Calculations on La3 Lu2 O9 Y1 (#156) with HSEsol yield a computed band-gap energy of 5.24 eV.

Calculations on Bi1 S1 Tl1 (#12) with HSE06+D3(BJ) yield a computed band-gap energy of 0.00 eV.

With hybrid DFT (HSE06), we obtain for Ba2 Cr1 O6 U1 (#123) (P4/mmm order with 67% unlike pairs) a computed band-gap energy of 3.17 eV.

Calculations on Ag3 Br1 Se3 Te1 (#160) with ωB97X yield a computed band-gap energy of 6.05 eV.

With hybrid DFT (HSE06), we obtain for Br1 Cd1 P1 Sr1 (#160) a computed band-gap energy of 2.03 eV.

With hybrid DFT (HSE06), we obtain for Al2AsBi (I-42d) a computed band-gap energy of 1.32 eV.

With PBEsol+DMFT, we obtain for Co1 Fe1 (#164) (remark: not the ground state) a computed band-gap energy of 0.00 eV. Experimentally, Co1 Fe1 (phase not stated) has a band gap of 0 eV (metallic, no gap).

With SCAN+rVV10, we obtain for B6 Ir21 Sn2 (#225) (at 5 GPa) a computed band-gap energy of 0.00 eV.

With TM, we obtain for C3 Ga2 Hf5 (#166) a computed band-gap energy of 0.00 eV.

Calculations on Cu1 Ir1 (#141) with HISS yield a computed band-gap energy of 0.00 eV.

With HSE12, we obtain for Al6 Co1 Rh5 (#65) a computed band-gap energy of 0.00 eV.

With DFT (r2SCAN), we obtain for Hf5 Mo2 (#139) (on the lattice of Ti5Mo2) a computed band-gap energy of 0.00 eV.

With hybrid DFT (HSE06), we obtain for Hf1 Lu2 O6 Sr1 (#148) a computed band-gap energy of 5.62 eV.

Calculations on CuCoS2 (P63/mmc) with DFT (PBEsol) yield a computed band-gap energy of 0.15 eV.

With PBEsol+U, we obtain for Li4NpO5 (I4/m) a computed band-gap energy of 2.61 eV.

With hybrid DFT (HSE06), we obtain for Pb3 S2 Sn3 Te4 (#6) a computed band-gap energy of 0.32 eV.

With hybrid DFT (HSE06), we obtain for Ag4 Al1 Au4 (#8) (+2% biaxial strain in the (001) plane) a computed band-gap energy of 0.00 eV.

With DFT (PBEsol), we obtain for Ge1 O4 W1 (#123) (at 12 GPa) a computed band-gap energy of 0.00 eV.

Calculations on M'-type yttrium orthotantalate with DD-r2SCANH yield a computed band-gap energy of 6.67 eV. As measured, it has an optical gap of 5.1 eV (at an unstated temperature, from absorption and luminescence, on a powder).

With DFT (PBEsol), we obtain for antiperovskite Ba3SnO (Pm-3m) (+2.4% biaxial strain in the (110) plane) a computed band-gap energy of 0.00 eV.

Calculations on C₄H₄As₈ (#14) (at 16 GPa) with hybrid DFT (HSE06) (remark: doubtful: the k-points may have missed a band edge, or a crossing of bands) yield a computed band-gap energy of 0.21 eV.

Calculations on Mo1 Nb2 V3 (#166) (on the lattice of Nb2Cr3Mo) with OFR2 yield a computed band-gap energy of 0.00 eV.

With hybrid DFT (HSE06), we obtain for Cs4AsI (P4/mmm) (P2/m order with 67% unlike pairs) a computed band-gap energy of 0.28 eV.

Calculations on Pt5PbP (P4/mmm) with HSEsol+SOC yield a computed band-gap energy of 0.00 eV.